First-principles data

Within r2SCAN+rVV10, Hf₂Se (dihafnium selenide) in #129 is found to have a bulk elastic modulus of 105 GPa.

In the lab, SrZrO3 (Pnma) shows a bulk modulus of 157 GPa (powder, quoted from McKnight et al. and Knight and Bull). orthorhombic strontium zirconium trioxide in #62 was studied in r2SCAN+rVV10, where its bulk elastic modulus equals 164 GPa.

LaNiP₂Sc in #186 was studied in r2SCAN meta-GGA, where its bulk elastic modulus equals 111 GPa.

NbOZr₃ in #221 was studied in r2SCAN+rVV10, where its bulk elastic modulus equals 153 GPa.

Within DFT (PBEsol), TaNb3C4 in Cmmm is found to have a bulk elastic modulus of 327 GPa.

Within r2SCAN+rVV10, Ge₆Hf₅Sc₅ in #38 is found to have a bulk elastic modulus of 118 GPa.

Within r2SCAN+rVV10, MoPb₄Sn₁₁Te₁₆ in #139 is found to have a bulk elastic modulus of 39 GPa.

Al31RuO48 in R3 was studied in r2SCAN meta-GGA, where its bulk elastic modulus equals 256 GPa.